Simulation summary

Compound; Symmetry; System; Functional; Remark; Result; experiment
TaNbCN; P63mc; neutral C vacancy, 32-atom cell, from the pure elements; optB88-vdW; doubtful: it includes the strain energy of another functional's geometry; E_form 1.48 eV; -
Sr3SeTeS; C2/m, No. 12; -; r2SCAN; doubtful; m_e* 0.39 m0; -
Ta2O5; Cmmm, No. 65; antimony-for-tantalum substitution, 1 in 8; HSE06; -; "theoretical widest band gap in the vicinity of the Fermi level 3.895 eV; theoretical highest occupied to lowest unoccupied eigenvalue gap 3.895 eV"; undoped Ta2O5 (phase not stated): band gap = 4.0 eV (approximate)
Cs4Cu3NiAs4; P1, No. 1; -; PET-OMat-S (machine-learned potential); -; "speed of sound (shear waves, polycrystal) 1.532 km s⁻¹; elastic-constant Debye temperature T_D 160.4 K"; -
TiNb3; Fm-3m, No. 225; neutral niobium vacancy (next to 4 Nb and 4 Ti), 32-atom cell; LDA; -; N(E) within ~0.4 eV of E_F 1.546 states/eV per atom; -
PtCu4Ga; P-3m1; -; optB88-vdW; -; N(E) within ~0.2 eV of E_F 0.320 states/eV per atom; -
Hf3Au2Al; Fd-3m, No. 227; silver-for-gold substitution, 1 in 8; vdW-DF-cx; doubtful: it includes the strain energy of another functional's geometry; energy of substitution 0.97 eV; -
V; Im-3m, No. 229; (111)-oriented surface, 16.2 Å film; HSE06; -; theoretical energy gap 0.00 eV; bulk V (Im-3m): band gap = 0 eV (a metal, no gap)
CsI2Br; Pnma; -; HISS+SOC; -; theoretical minimum direct band gap 3.179 eV; -
Ta4Mo; -; (001)-cut slab, about 8 Å thick ({100} on the underlying cubic axes), with Zr for the outermost Ta; r2SCAN; doubtful: a missing or small moment may come from starting with too little spin, or none; largest local spin magnetic moment μ_spin 0.000 Bohr magnetons; -
PdCu4; C2/m; -; PET-OMat-S (machine-learned potential); -; atomic volume 12.6 A^3/atom; PdCu4 (P42/m): volume = 12.44 Å³/atom (diffraction)
Al2TaNbO8; P2, No. 3; -; TASK; -; "absorption edge at α = 10 μm⁻¹ 4.750 eV; optical reflectivity at a wavelength of 589 nm 12.46 %; refractive index at a wavelength of 589 nm 2.091; extinction coefficient at 589 nm 0.000; refractive index at a wavelength of 193 nm 2.305; extinction coefficient at 193 nm 1.084"; -
PdNi6; I4/mmm, No. 139; cobalt-for-nickel substitution (site 2 of 3), 1 in 30; PBEsol; -; energy of substitution -0.09 eV; -
Zr2MoGe2; P4/mbm; (101) surface, 9.9 Å film; optPBE-vdW; doubtful: it includes the strain energy of another functional's geometry; E_surf 2.13 J m⁻²; -
YScPd; Pnma, No. 62; (001)-oriented surface, 8.3 Å film; MS1; -; vacuum work function 2.78 eV; -
Ti5Si3N; P6_3/mcm, No. 193; neutral nitrogen-on-silicon antisite, 36-atom cell; HSE06; -; N(E) within ~0.4 eV of E_F 0.350 states/eV per atom; -